We ran DFT-HSE06 on hexagonal Mn2Ge (P6_3/mmc) and found that its net spin moment is 2.77 μB per atom.

When LaPd2Sn (R-3m) is calculated with DFT-r2SCAN, the cell parameter a is 4.649 Å, the c lattice constant is 14.43 Å, the density is 8.681 g/cm3 and the mean nearest-neighbour (NN) spacing is 2.817 Å.

We ran PET-MAD-S 1.6 (machine-learned potential) on Pb2Cd2SSe3 (Pm) (remark: without LO-TO splitting) and found that its top zone-centre optical mode is 192 cm^-1.

When rhombohedral BaAu (R-3m) is calculated with BEEF-vdW, the intraband plasma frequency ω_p (E ∥ ab) is 2.706 eV, the directionally averaged resistivity–mean free path product is 38.12 10⁻¹⁶ Ω m², the (ρλ)_ab is 37.90 10⁻¹⁶ Ω m² and the product of resistivity and electron mean free path along the c direction is 38.57 10⁻¹⁶ Ω m².

We ran DFT-PBEsol on CaHfNi2 (P4/mmm) and found that its average volume per atom is 17.5 Å^3/atom.

We ran DFT-PBEsol on Pt3Ag2Cu (P-3m1) (+1% uniaxial strain along [11-20]) and found that its DOS within ~0.2 eV of E_F is 0.422 states/eV per atom, its E(ε) − E(0) is 1.155 meV per atom and its σ_uniaxial (tensile > 0) is 2.384 GPa.

We ran DFT-HSE06 on tetragonal Zn2GeSiAs4 (I-42m) and found that its computed smallest direct gap is 0.514 eV and its reciprocal of the direction-averaged inverse hole effective mass is 0.127 m0.

When Ga2GeSe (I-42d) (at 4 GPa) is calculated with PBEsol+SOC, the computed smallest direct gap is 0.536 eV.

We ran DFT-r2SCAN on orthorhombic ZrCoZn (Cmcm) (-0.8% axial strain in the [001] direction) and found that its average volume per atom is 15.1 Å^3/atom.

We ran HSE06+D3(BJ) on monoclinic HfZrS3Se (Cm) and found that its computed smallest direct gap is 1.268 eV and its reciprocal of the direction-averaged inverse hole effective mass is 0.508 m0.

We ran DFT-HSE06 on ScHf2Cu3 (P4/mmm) and found that its C33 is 166.4 GPa, its C44 is 49.86 GPa and its polycrystalline Poisson's ratio ν (Hill average) is 0.324.

We ran DFT-PBEsol on tetragonal SrCu2O2 (I4_1/amd) (+0.5% equibiaxial strain in (001)) and found that its E(ε) − E(0) is 0.129 meV per atom and its half-trace of the in-plane stress tensor (compression negative) is 0.477 GPa.

We ran DFT-PBEsol on SrSn4Se5 (Immm) (-1% uniaxial strain along [010]) and found that its average volume per atom is 27.0 Å^3/atom.

When B2 TiCo (Pm-3m) (+4.5% shear strain between [001] and [110]) is calculated with DFT (LDA) (remark: doubtful), the E(ε) − E(0) is 4.665 meV per atom and the σ_shear is 2.760 GPa.

When CaGa2Se4 (P-42m) is calculated with r2SCAN+D3(BJ) (remark: doubtful), the reciprocal of the direction-averaged inverse hole effective mass is 1.109 m0.

We ran DFT-r2SCAN on rhombohedral barium hexafluoronickelate(IV) (R-3m) (-1% axial strain in the [1-100] direction) and found that its average volume per atom is 13.4 Å^3/atom.

We ran DFT-HSE06 on tetragonal Ca2AlO4 (I4/mmm) and found that its computed E_gap is 0.00 eV.

When Ag2RuBr6 (Fm-3m) is calculated with DFT (LDA) (remark: not the ground state), the net spin moment is 0.14 μB per atom.

When rhombohedral CdAlSbTe (R3m) is calculated with DFT-HSE06, the computed smallest direct gap is 1.666 eV.

When tetragonal CaYPt2 (P4/mmm) is calculated with DFT-PBEsol, the average volume per atom is 20.6 Å^3/atom.

We ran PET-OMAD-S+D3(BJ) (machine-learned potential) on In6P2As3Sb (P-4m2) and found that its ΔE_f is -0.10 eV/atom.

We ran DFT-HSE06 on breithauptite (nickel monoantimonide) (P6_3/mmc) and found that its average volume per atom is 16.9 Å^3/atom. Experiment gives it a volume of 17.28 Å³/atom (diffraction).

When Mg3ZnO4 (C2/m) (+0.8% biaxial strain in the (010) plane) is calculated with rigid-ion Morse (force field), the average volume per atom is 9.5 Å^3/atom.

When monoclinic Ge3SSeTe (Cm) is calculated with DFT-PBEsol, the average electron effective mass is 0.23 m0.

When BaMgO2 (P3121) is calculated with DFT-HSE06, the computed E_gap is 4.79 eV.

We ran DFT-HSE06 on C54 TiSi2 (Fddd) (remark: without LO-TO splitting) and found that its top zone-centre optical mode is 448 cm^-1.

When cubic MoNiAl2 (Fm-3m) (+1% equibiaxial strain in (001)) is calculated with DFT-r2SCAN, the average volume per atom is 13.5 Å^3/atom.

We ran BEEF-vdW on tetragonal CrMoNi8 (P4/m) and found that its DOS within ~0.2 eV of E_F is 1.244 states/eV per atom.

When AgCOBr (Pmn21) is calculated with r2SCAN+D3(BJ)+SOC, the average volume per atom is 22.0 Å^3/atom.

We ran PET-OMat-S (machine-learned potential) on orthorhombic AuBPAs (Pmm2) and found that its Voigt–Reuss–Hill shear modulus is 58.12 GPa, its VRH Young's modulus is 147.3 GPa, its polycrystalline Poisson's ratio ν (Hill average) is 0.268, its longitudinal sound velocity v_l (polycrystalline) is 4.844 km/s, its S-wave velocity of the polycrystalline material is 2.729 km/s and its elastic-constant Debye temperature T_D is 353.7 K.

When LuInV2O8 (I-4m2) is calculated with DFT-HSE06, the average volume per atom is 12.5 Å^3/atom.

We ran DFT-HSE06 on tetragonal SrGaSn3 (I4mm) and found that its DOS within ~0.2 eV of E_F is 0.352 states/eV per atom.